At the GFN1-xTB (tight binding) level, the molybdenum sulfide Mo2S3 in P21/m (uniaxial strain ∥ [010]: +1.5%, transverse dimensions constant) (remark: doubtful: it relaxed to a cell whose proportions differ from the given one's by over 8%) shows a calculated VBM–CBM gap of 0.00 eV. According to HISS, AgNi2IO6 in R3 (biaxial ε∥ = -2%, (0001) plane) (remark: not the ground state) has a calculated VBM–CBM gap of 3.30 eV. According to TPSS, the barium platinum oxide BaPtO3 in P63/mmc (lattice fixed to that of BaNiO3) has a calculated VBM–CBM gap of 0.27 eV. According to HSE06, Ca2ZrTiO6 in P4/mmm has a calculated VBM–CBM gap of 3.18 eV. According to r²SCAN, FeSbSe in P21/c has a calculated VBM–CBM gap of 0.69 eV. At the HSE06 level, IrAsTe in Pca21 (-2.25% uniaxial strain along [010], other dimensions held) shows a calculated VBM–CBM gap of 1.34 eV. According to PBEsol+DMFT, the Co-Ag compound Co2Ag in I4/mcm (lattice fixed to that of Co2Cu) has a calculated VBM–CBM gap of 0.00 eV. At the AK13 level, wurtzite-stannite Cu2HgGeS4 in Pmn21 (at 4 GPa) shows a calculated VBM–CBM gap of 0.94 eV. As measured, Cu2HgGeS4 (high-temperature orthorhombic, Pmn21) at ambient pressure has a band gap of 1.6 eV. According to r²SCAN, Ag3Be2F7 in I4/mmm (at 16 GPa) has a calculated VBM–CBM gap of 0.93 eV. At the LDA level, the Ta-Pt compound Ta2Pt3 in P3m1 (under 12 GPa) shows a calculated VBM–CBM gap of 0.00 eV. According to mTASK, Cd6S2SeTe3 in P3m1 has a calculated VBM–CBM gap of 1.56 eV. According to HSE06+D3(BJ), Mo3VS7Te in Pm has a calculated VBM–CBM gap of 0.00 eV. According to HSE06+D3(BJ), CH3BCl5NSi in P21/m has a calculated VBM–CBM gap of 6.31 eV. According to HSE06, Ge2Se3 in R-3 has a calculated VBM–CBM gap of 0.00 eV. Experimentally, Ge2Se3 (amorphous) has an optical gap of 1.8 eV. At the r²SCAN level, the Au-Zn-Al compound Au4Zn2Al in I4/mmm (biaxial ε∥ = +2.4%, (001) plane) shows a calculated VBM–CBM gap of 0.00 eV. At the vdW-DF-C09 level, PbAg2GeO4 in I222 shows a calculated VBM–CBM gap of 0.66 eV. At the HSE06 level, IrAu7 in Fm-3m shows a calculated VBM–CBM gap of 0.00 eV. According to HSE06, wurtzite GaP has a calculated VBM–CBM gap of 2.18 eV. Experiment gives GaP (wurtzite, P63mc) a band gap of 2.13 eV (nanostructure, 4 K). According to HSE06, RbMgBiCl6 in P312 (at 3 GPa) has a calculated VBM–CBM gap of 4.97 eV. At the PBEsol+DMFT level, L21 TaCo2Al (biaxial ε∥ = -0.5%, (001) plane) shows a calculated VBM–CBM gap of 0.00 eV. At the r²SCAN level, the Rh-Fe compound Rh5Fe in P4/mmm (under 10 GPa) (remark: not the ground state) shows a calculated VBM–CBM gap of 0.00 eV. At the HSE06+D3 level, α-Bi2Se3 shows a calculated VBM–CBM gap of 0.92 eV. In the lab, Bi2Se3 (R-3m) shows a band gap of 0.3 eV (quintuple-layer structure, ARPES). According to LDA, Au2ZnSiSe4 in Pmn21 (-3% uniaxial strain along [001]) has a calculated VBM–CBM gap of 0.83 eV. At the HSE06 level, Ca2CoAlO6 in C2/m (on the lattice of Ca2IrAlO6) (remark: doubtful: the run may have ended in a false, metastable or unconverged electronic or spin state) shows a calculated VBM–CBM gap of 0.00 eV.